DFT results

RbYTe2 [P63/mmc] / GGA-PBE / magnetic moment: 0.00 μB/atom
U2O3Cl4 [#12] / r2SCAN+rVV10 / shear modulus: 18 GPa / Young's modulus: 48 GPa
LuGaO3 [#161] / r²SCAN / theoretical band gap: 4.21 eV
GdNbN2 [#194] / GGA-PBE / volume: 12.5 Å³/atom
BaSrAg2As2 [#164] / GGA-PBE / magnetic moment: 0.00 μB/atom
Tl2CaThTe4 [I-42m] / r2SCAN+rVV10 / density: 7.35 g/cm³ / energy above competing phases: 214 meV/atom / cohesive energy: 3.87 eV/atom
BaPtSb [#187] / r2SCAN+rVV10 / formation energy: -1.07 eV/atom
double perovskite Cs2NaFeCl6 / r²SCAN / magnetic moment: 0.00 μB/atom
defect chalcopyrite ZnIn2Se4 / r2SCANh / volume: 27.4 Å³/atom [measured: volume = 26.60 Å³/atom (diffraction)]
EuBi3 [#221] / r²SCAN / volume: 31.2 Å³/atom
Gd(OH)3·H2O [#4], compare: mixture / PBEsol against the same mixture / energy in PBEsol above the mixture of its competing phases: 12 meV per atom
CuFeF6 [P21/c] / r2SCAN+U / magnetic moment: 0.38 μB/atom
Rb4PdC16Cl6 [Cm] / a learned potential, on a structure that the potential relaxed and DFT didn't / volume by a learned potential, on a structure that it relaxed and DFT didn't: 18.34 Å³ per atom / formation energy by a learned potential, on a structure that it relaxed and DFT didn't: -0.722 eV per atom / energy above rivals by a learned potential, on a structure that it relaxed and DFT didn't: 32 meV per atom
Al9O3N7 [#160] / HSE06 / theoretical band gap: 4.89 eV
K4Li2Y3H10 [I4/mmm] / GGA-PBE / density: 2.03 g/cm³ / energy above competing phases: 44 meV/atom / cohesive energy: 2.63 eV/atom / states at Fermi level: 0.19 per eV per atom
Mg7V2O9 [#162] / GGA-PBE / magnetic moment: 0.00 μB/atom
Re2NiP [#82] / r²SCAN / volume: 12.7 Å³/atom
GdCd2 [#191] / r²SCAN / theoretical band gap: 0.00 eV
MgB2C2 [#164] / r2SCAN, on the structure from r2SCANh / electronic permittivity in r2SCAN: 7.25
InF3 [R-3c], no spin / r2SCAN+rVV10 / formation energy: -2.83 eV/atom [measured: InF3 (R-3c): formation enthalpy = -1189 kJ/mol]
SrTaCrB6 [Imm2] / r²SCAN / largest atomic moment: 1.38 μB / magnetisation: 0.00 T / size of the spin polarisation at Fermi level: 0.0 % / lead of parallel spins over the best other order: -16.3 meV per magnetic atom
Na3AlP2 [#72] / r2SCANh / volume: 22.2 Å³/atom [measured: volume = 22.63 Å³/atom (diffraction)]
Ni3Fe2GeO8 [#166] / r²SCAN / magnetic moment: 0.29 μB/atom
CsMn4P3 [#123] / r²SCAN / formation energy: -0.66 eV/atom
ZrCuGa [#186] / GGA-PBE / density: 7.38 g/cm³ / energy above competing phases: -41 meV/atom / cohesive energy: 4.59 eV/atom / states at Fermi level: 0.28 per eV per atom
LiYSe2 [#186] / r2SCAN+rVV10 / theoretical least direct gap: 3.15 eV
RbAgF2 [#205] / r²SCAN / volume: 20.4 Å³/atom
K2NiPdF6 [#225] / r2SCAN+U / magnetic moment: 0.00 μB/atom
Cs2PbHgCl6 [#225] / r2SCAN+rVV10 / volume: 32.3 Å³/atom
HgCl [#15] / HSE06 / theoretical least direct gap: 3.36 eV
Cs3Cd2As2F13 [C2/m] / r²SCAN / magnetic moment: 0.00 μB/atom
CuNbS3 [#12] / r2SCAN+rVV10 / formation energy: -0.85 eV/atom